tetragonal CoPt4Ni (P4/mmm) (+2.25% uniaxial strain along [100]) was studied in HISS, where its electronic density of states near the Fermi level (within about 0.2 eV) equals 0.315 states/eV per atom, its DOS spin polarization near EF equals -13.61 %, its maximum local spin moment equals 2.516 Bohr magnetons, its strain-induced change in total energy equals 6.761 meV/atom and its uniaxial stress (+ tensile, − compressive) equals 6.673 GPa.
Within r²SCAN, rhombohedral ZnAlAsS (R3m) (-3.6% biaxial strain in the (0001) plane, other dimensions held) is found to have an average distance from each atom to its closest neighbor of 2.311 Å, a shortest bond length from S to its first coordination sphere of 2.276 Å and a distance from sulfur to the furthest atom in its first coordination sphere of 2.343 Å.
Within r²SCAN+D3(BJ), tetragonal ZnAt2 (P42/nmc) (remark: doubtful) is found to have a hole eff. mass (directional harmonic avg.) of 0.473 mₑ.
Mg3ZnO4 (Pm-3m) (+2% biaxial strain in the (001) plane) was studied in HSE06+BSE, where its n at 589 nm including e–h interaction equals 1.883.
Within LDA, Mg2SnO4 (C2/m) is found to have a computed energy band gap of 2.43 eV.
orthorhombic InAl2As3 (Imm2) (-3.6% biaxial strain in the (001) plane) was studied in PBEsol, where its V/N equals 23.6 Å3/atom.
Within HSE06, rhombohedral ZnGa4P4S (R3m) is found to have a computed energy band gap of 2.28 eV.
Na2In2S3Te (C2) was studied in PBEsol (remark: without LO-TO splitting), where its highest optical phonon frequency at Γ equals 321 1/cm.
Within MS0, monoclinic TiSe2 (P21/c) is found to have a heat of formation of -1.01 eV atom⁻¹.
As measured, unstrained Al2O3 (R-3c) has a volume of 8.50 Å³/atom (diffraction). Within WC, rhombohedral Al2O3 (R3m) (+3% biaxial strain in the (0001) plane) is found to have a V/N of 9.6 Å3/atom.
trigonal Sn2O (P-3m1) was studied in LAK (remark: doubtful: it relaxed to a cell whose proportions differ from the given one's by over 8%), where its computed energy band gap equals 0.00 eV.
Within r²SCAN, tetragonal Al2AsSb (P-4m2) (+2.4% biaxial strain in the (001) plane, other dimensions held) is found to have a strain-induced change in total energy of 13.00 meV/atom and an average in-plane normal stress (+ tensile, − compressive) of 3.168 GPa.